DFT results

| Crystal | Space group | System | Method | Remark | Average volume per atom [Å3/atom] | experimental value |
|---|---|---|---|---|---|---|
| C₄H₄N₂O₃ | P-1 | at 3 GPa | rVV10 | - | 8.0 | C4H4N2O3 (P-1) at ambient pressure: volume 9.08 Å³/atom (150 K, diffraction) |
| V₄Ni | Fmmm | at 12 GPa | HISS | - | 11.8 | - |
| K₄WO₅ | I4 | -1% biaxial strain in the (110) plane | PBEsol+D3(BJ)-ATM | - | 16.2 | - |
| Ta2Si | I4/mcm | - | HSE06 hybrid DFT | - | 16.0 | - |
| low-temperature monoclinic BaBiO3 | P21/c | +2% biaxial strain in the (001) plane | r2SCAN meta-GGA | - | 17.1 | unstrained BaBiO3 (P21/c): volume 16.36 Å³/atom (diffraction) |
| CsVN₂ | Fd-3m | +1% uniaxial strain along [110] | DFT (PBEsol) | - | 17.9 | - |
| Pt₇Al | Fm-3m | +2% uniaxial strain along [111] | r²SCAN+SOC | - | 15.1 | - |
| Ti₂CoCu | P4/mmm | - | optB88-vdW | - | 13.7 | - |
| C₅₄H₅₈Si₂ | P-1 | - | PET-OMAD-S+D3(BJ) (machine-learned potential) | - | 8.8 | volume 9.40 Å³/atom (90 K, diffraction) |
| RuNi₂Ga | P4/mmm | - | r2SCAN meta-GGA | doubtful | 12.2 | - |
| kyanite (Al₂SiO₅) | - | - | rigid-ion Morse (force field) | - | 9.1 | volume 9.13 Å³/atom (diffraction) |
| InScCl₆ | C2 | - | rev-vdW-DF2 | - | 26.1 | - |